8H-zinc sulfide, (0001)-plane biaxial strain: -4.5%
functional: MACE-MPA-0 (machine-learned potential)
cell volume per atom: 19.0 Å3/atom
measured: unstrained ZnS (8-layer polytype, P63mc): volume = 19.71 Å³/atom (diffraction)